Computed values

We ran GGA-PBE on tetragonal GaIn3As2Sb2 in P-4m2, No. 115 (+1.5% biaxial strain in the (001) plane, other dimensions held) and found that its mean distance to the nearest neighbour is 2.728 Å, its shortest distance from As to its first shell of neighbours is 2.726 Å and its longest distance from As to its first shell of neighbours is 2.726 Å.

When monoclinic TiHfPbSrO6 in Pm, No. 6 (at 6 GPa) is calculated with HSE, the calculated smallest direct gap is 4.181 eV.

We ran r²SCAN on trigonal WMg4SiO8 in P3m1, No. 156 (on the lattice of Mg4GeSiO8) and found that its density of states within about 0.4 eV of the Fermi level is 0.397 states/eV per atom.

Experimentally, unstrained MgF2 (P42/mnm) has a band gap of 12.2 eV. We ran GW (G₀W₀@PBE) on fluorite-type MgF2 (-1% uniaxial strain along [110]) and found that its calculated band gap is 10.07 eV.

We ran GGA-PBEsol on CuAl2-type In2Cu (remark: doubtful) and found that its density of states within about 0.2 eV of the Fermi level is 0.400 states/eV per atom.

When orthorhombic In2CuAg in Pmm2, No. 25 (at 4 GPa) is calculated with r²SCAN, the lattice constant a is 3.121 Å, the lattice constant b is 4.329 Å, the lattice constant c is 5.409 Å, the density is 9.112 g/cm³, the mean distance to the nearest neighbour is 2.802 Å and the shortest distance from In to its first shell of neighbours is 2.784 Å.

When trigonal Ga3P2As in P3m1, No. 156 is calculated with GGA-PBEsol, the volume is 20.9 Å³ per atom.

When NaYBi6 in P4/mmm (+2.25% uniaxial strain along [001]) is calculated with LDA, the density of states within about 0.2 eV of the Fermi level is 0.478 states/eV per atom, the energy relative to the unstrained cell is 1.185 meV/atom and the uniaxial stress, positive in tension is 0.700 GPa.

Experimentally, unstrained PdTe2 (P-3m1) has a volume of 23.90 Å³/atom (113 K, diffraction). When 1T-PdTe2 (+3.6% biaxial strain in the (0001) plane) is calculated with RPBE, the volume is 26.8 Å³ per atom.

When a two-dimensional structure of In2SeS (+4% uniaxial strain in its plane, at right angles to a shortest lattice vector) is calculated with LDA, the ionization energy is 6.25 eV.

We ran GGA-PBEsol on tetragonal TiZrHf2O8 in P-42m, No. 111 (-2% uniaxial strain along [110]) and found that its volume is 10.6 Å³ per atom.

We ran LDA on monoclinic B3P2As in Cm, No. 8 and found that its volume is 11.9 Å³ per atom.